Within optB86b-vdW, Co₂LaSi in R3̄m, #166 is found to have a calculated band gap of 0.00 eV.
Within DFT (PBEsol), CuAl₂ in I4/mmm, #139 (uniaxially strained by +2% along [100], zero transverse strain) is found to have a calculated band gap of 0.00 eV. Measurements on unstrained CuAl2 (CuAl2 type, I4/mcm) find a band gap of 0 eV (a metal, no gap).
SnSi2N4 in Imma was studied in PBE0@PBE, where its calculated band gap equals 3.72 eV.
Within PBE0@PBE, Al₅C₃N in P6₃/mmc, #194 (uniaxially strained by -2% along [0001]) is found to have a calculated band gap of 3.08 eV. Measurements on unstrained Al5C3N (alloy, P63/mmc) find a band gap of 2.2 eV.
ordered InP₀.₇₅As₀.₂₅ in Amm2, #38 was studied in PBE0, where its calculated band gap equals 1.79 eV.
AlSb in F4̄3m, #216 was studied in PW91, where its calculated band gap equals 1.25 eV. Experiment gives it a band gap of 1.6 eV.
Within DFT (PBE), NbTi₃C₄ in P4̄3m, #215 (uniaxially strained by +2% along [110]) is found to have a calculated band gap of 0.00 eV.
Within GFN1-xTB (tight binding), MoSSe in P6̄m2, #187 (P6̄m2-type order, 5% pairs of dissimilar atoms) (remark: doubtful: it relaxed to a cell whose proportions differ from the given one's by over 8%) is found to have a calculated band gap of 0.66 eV. As measured, MoSSe (P3m1) has an optical gap of 1.68 eV (film, 1 layer, photoluminescence).
ZrI₄ in P2/c, #13 was studied in rVV10, where its calculated band gap equals 1.65 eV.
GeSiN₂O in Cc, #9 (uniaxially strained by +2% along [010]) was studied in GLLB-SC, where its calculated band gap equals 6.15 eV.
Pt₂PdCoGe₂Si₂ in I4mm, #107 (under biaxial strain of +1.5% in the (001) plane, other dimensions fixed) was studied in DFT (PBEsol), where its calculated band gap equals 0.00 eV.
ordered MoSe₁.₂₅Te₀.₇₅ in P3m1, #156 was studied in HSE06@PBE, where its calculated band gap equals 0.72 eV.